DFT results

SmMnSbO [P4/nmm] by HSE06 (remark: 4f levels left out) → computed band gap 1.01 eV
NiCr2S4 [C2/m] by r2SCAN+rVV10 → hole mass in the heaviest direction 3.61 mₑ, holes' distance to the next band at their edge 0.25 eV, electrons' least distance to the next band, among the states near their edge 0.26 eV, holes' least distance to the next band, among the states near their edge 0.10 eV
Lu5PtTe4 [C2/m] by r2SCAN+rVV10, from the optical spectrum → plasma energy of the free electrons 2.34 eV
K2Ta2NiAs4 [C222] by derived from perturbation theory for the dielectric response (r2SCAN) → largest principal refractive index 3.93, mean Born charge of Ni -1.99 e
HfOBr [P4/nmm] by r2SCAN+rVV10 → largest atomic moment 0.31 μB, magnetisation 0.00 T, lead of parallel spins over the best other order -5.1 meV per magnetic atom
BiB3O6 [Pca21] by HSE06 → volume 8.8 Å³ per atom [experiment: BiB3O6 (C2): volume 11.13 Å³/atom (diffraction)]
NaTl2Sn [I4/mmm] by isotropic Eliashberg theory in PBEsol → superconducting temperature by isotropic Eliashberg theory 2.5 K
YPdGa [Pnma] by r²SCAN → share of sunlight that a flat surface absorbs 40 %, plasmonic quality −ε1/ε2 at 350 nm 0.00, reflectance at 350 nm 38 %, transmittance of daylight through a film 10 nm thick 37 %, contrast of the reflectance between polarisations at 350 nm 3 points, ratio of the second-greatest to the greatest of the three principal plasma energies 0.99